Computed values

[DD-RSH-CAM] Y₃LuO₆ [P3m1]: calculated Eg = 7.20 eV
[r²SCAN] YRhIn₂ [Cmcm], under biaxial strain of +1.6% in the (100) plane, other dimensions fixed: lowest optical-branch frequency at the BZ center (negative for an imaginary mode) = 77.08 cm^-1
[r2SCAN+D3(BJ)-ATM] Hf₃TaN₄ [Pmm2], uniaxially strained by +1.5% along [100]: D(E) averaged from about 0.2 eV below to about 0.2 eV above EF = 0.303 states/eV per atom, ΔE vs. the undeformed cell = 4.050 meV per atom, uniaxial stress (tension positive) = 7.541 GPa
[PBEsol] Li₅AuO₄ [C2/m]: lowest optical-branch frequency at the BZ center (negative for an imaginary mode) = 174.9 cm^-1, average ε∞ = 3.842, mean long-wavelength refractive index = 1.960
[PET-MAD-S 1.6 (machine-learned potential)] CsZnTlCl₄ [I4mm]: Hill shear modulus = 6.44 GPa, Young's modulus (Voigt–Reuss–Hill average) = 17.06 GPa, elastic stiffness coefficient c11 = 33.45 GPa, elastic stiffness coefficient c12 = 7.58 GPa, elastic stiffness coefficient c13 = 8.89 GPa, elastic stiffness coefficient c33 = 28.62 GPa
[HISS] Ba₄ZnCd₃Sn₄ [Imm2]: D(E) averaged from about 0.4 eV below to about 0.4 eV above EF = 0.200 states/eV per atom
[PBEsol+DMFT] Cu3VS3Se [R3m]: maximum dynamically screened moment of a d shell in the paramagnetic state = 0.036 μB, largest instantaneous d-shell magnetic moment = 1.718 μB
[r²SCAN] magnesium scandium selenide (MgSc₂Se₄) [I4̄2m], same cell size and shape as MgAl₂Se₄: nearest-neighbor distance averaged over all atoms = 2.516 Å, ⟨d⟩ from the Sc site to its 4 NNs = 2.519 Å
[rSCAN] Cd₂HfO₄ [C2/m]: hole eff. mass (directional harmonic avg.) = 1.554 m_e
[rVV10] K2PtF4 [P4/mmm] (remark: doubtful): hole eff. mass (directional harmonic avg.) = 0.877 m_e
[HSE06] K₂S₂O₅ [P2₁/m], -0.75% (001) biaxial strain: calculated smallest valence-to-conduction band gap at the same k-point = 4.948 eV, ΔE vs. the undeformed cell = 0.300 meV per atom, avg. in-plane stress (+ = tension) = -0.352 GPa
[PET-OMAD-S (machine-learned potential)] ZnAl2SnN4 [I-4]: bulk modulus B0 = 168 GPa
[r²SCAN] Sr₂Cu₂PAs [P6̄m2]: volumetric mass density = 5.252 g/cc, nearest-neighbor distance averaged over all atoms = 2.675 Å, unit-cell edge length a = 4.178 Å, c = 8.538 Å, ⟨d⟩ from the Cu site to its 3 NNs = 2.412 Å
[PBEsol+SOC] Sc₂TiSe₄ [Cmmm]: net magnetization = 0.11 μB/atom
[PBEsol] HgMg₃TeSe₃ [Amm2]: volume = 28.3 Å³ per atom
[SOGGA] Al₅P₃NSb [R3m]: E_form = -0.30 eV atom⁻¹
[PET-MAD-S 1.6 (machine-learned potential)] HfTa₂V₃C₆ [P4/mmm] (remark: without LO-TO splitting): highest optical phonon frequency at Γ = 712 cm^-1
[vdW-DF-C09] Zr₃Si₅ [P6̄2m]: volume = 16.7 Å³ per atom
[PBEsol] Rb₃Ag₃Sb₂ [R3̄m]: E_form = -0.30 eV atom⁻¹
[PBEsol] RbBaSrO₆Cl [R3m]: lowest optical-branch frequency at the BZ center (negative for an imaginary mode) = 111.8 cm^-1
[OFR2] WNi₂ [Immm], +1% (001) biaxial strain: D(E) averaged from about 0.2 eV below to about 0.2 eV above EF = 0.607 states/eV per atom, mean magnitude of the group velocity on the Fermi surface = 4.183 10⁵ m/s
[MACE-MPA-0+D3(BJ) (machine-learned potential)] K2PtSb2 [Cmcm] (remark: without LO-TO splitting): highest optical phonon frequency at Γ = 199 cm^-1
[N12] SrCaAuP [F4̄3m]: E_form = -0.72 eV atom⁻¹
[PBEsol] NbV₂Mn₃Al₆ [Imm2] (remark: doubtful: the gap is so narrow that the bands may be inverted): average electron effective mass = 0.69 m_e
[PBEsol] Sr₂AsCl [R3̄m] (remark: doubtful): average ε∞ = 5.982, mean long-wavelength refractive index = 2.446
[PBEsol] TiWGe2Si2 [C2]: resistivity ρ at 300 K = 42.2 μΩ cm
[r²SCAN] Mg₂Al₃InSe₈ [R3̄m] (remark: doubtful): hole eff. mass (directional harmonic avg.) = 1.162 m_e
[PBEsol] CaAlF6 [Fm-3m], -0.75% uniaxial strain along [111]: D(E) averaged from about 0.2 eV below to about 0.2 eV above EF = 1.374 states/eV per atom, ΔE vs. the undeformed cell = 0.050 meV per atom, uniaxial stress (tension positive) = -0.143 GPa
[PBEsol] MoRuAl [I4mm]: calculated Eg = 0.00 eV
[r²SCAN] Sn5Se4Te [R-3m]: volume = 28.2 Å³ per atom
[PBEsol] V₅Cu [Cmmm]: D(E) averaged from about 0.2 eV below to about 0.2 eV above EF = 1.210 states/eV per atom, Hill shear modulus = 56.60 GPa, Young's modulus (Voigt–Reuss–Hill average) = 154.7 GPa, Poisson's ratio from the Hill-averaged bulk and shear moduli = 0.366, vL (polycrystal) = 6.210 km/s, vt (polycrystal) = 2.854 km/s
[HSE06] theta-manganese mononitride [I4/mmm]: D(E) averaged from about 0.4 eV below to about 0.4 eV above EF = 0.205 states/eV per atom, maximum spin magnetic moment on a single atom = 3.738 μB; vs measured: MnN (theta-MnN, tetragonally distorted NaCl type, I4/mmm): ordered moment 3.3 μB (for Mn, 300 K, neutron powder diffraction)